Computed values

Formula, Symmetry, Case, Functional, Remark, Result, experiment
rhombohedral CuZrN2, R-3m, -, DFT-LDA, -, magnetic moment 0.00 μB per atom, -
hexagonal TaTiN2, P-6, lattice parameters set to TaVN2 values, PW91, -, N(E) within ~0.4 eV of E_F 0.350 states/eV per atom, -
orthorhombic GeSi2O6, C222, (001)-plane biaxial strain: -2.25%, DFT (PBEsol), doubtful, d_min(Ge–first shell) 1.727 angstrom; largest Ge–ligand distance in the first coordination shell 1.727 angstrom, -
CdI2-type hafnium(IV) sulfide, -, -, PBE+D3(BJ), -, lattice parameter along the a axis 3.605 angstrom; lattice constant c 5.746 angstrom; mass density 6.229 g/cc; average nearest-neighbor distance 2.541 angstrom; shortest Hf–X distance (X any atom) 2.541 angstrom, "a = 3.63, c = 5.854 Å (1T), density = 6.03 g/cm³"
cubic Eu5Ni6Pb4Sn14, F-43m, -, PBE+U, -, formation energy per atom -0.26 eV atom⁻¹, -
rhombohedral Li2TiWO6, R3, "ε_[0001] = +1.2%, uniaxial", HSE06 hybrid DFT, -, theoretical min. direct gap 4.272 eV, -
alpha-PbO2-type titanium(IV) oxide, -, -, DFT (PBEsol), doubtful, electron effective mass 1.98 m_0, "TiO2 (anatase, I41/amd): electron mass = 1 m_e (single crystal)"
alpha-yttrium, -, "ε_[11-20] = +1.5%, uniaxial", DFT (PBEsol), without LO-TO splitting, highest Γ-point phonon frequency 154 cm⁻¹, -
GeS, -, sheet, GLLB-SC, -, hole conductivity effective mass (directional harmonic mean) 0.202 m_0, -
Hf3TiN4, Pm-3m, +1.2% uniaxial strain along [111], WC, -, N(E) within ~0.2 eV of E_F 0.361 states/eV per atom, -
Na2HCl, R-3m, -2.4% biaxial strain in the (0001) plane, PBEsol+D3(BJ), -, softest optical mode frequency at q = 0 (negative if unstable) 147.2 cm⁻¹; average high-frequency dielectric constant 2.925, -
bcc elemental iron, -, (001)-plane biaxial strain: +3%, DFT (PBE), -, mass density 7.887 g/cc; average nearest-neighbor distance 2.483 angstrom; d_min(Fe–first shell) 2.483 angstrom; largest Fe–ligand distance in the first coordination shell 2.483 angstrom; strain component in the direction normal to (001) -2.789 %, "unstrained Fe (α, bcc, Im-3m): density = 7.87 g/cm³ (298 K)"
monoclinic Pb4GeSe3Te2, Cm, -, r2SCAN meta-GGA, -, hole conductivity effective mass (directional harmonic mean) 0.229 m_0, -
WMo3O12, -, "freestanding sheet, both in-plane lattice constants changed by -1%", GLLB-SC, -, electron effective mass 0.57 m_0, -
tetragonal ZnPb3O4, I4mm, -, MACE-MPA-0+D3(BJ) (machine-learned potential), without LO-TO splitting, highest Γ-point phonon frequency 502 cm⁻¹, -
SiP, C2/m, on the lattice of GeP, HSE06 hybrid DFT, -, theoretical min. direct gap 1.230 eV, unstrained SiP (Cmc21): band gap = 1.71 eV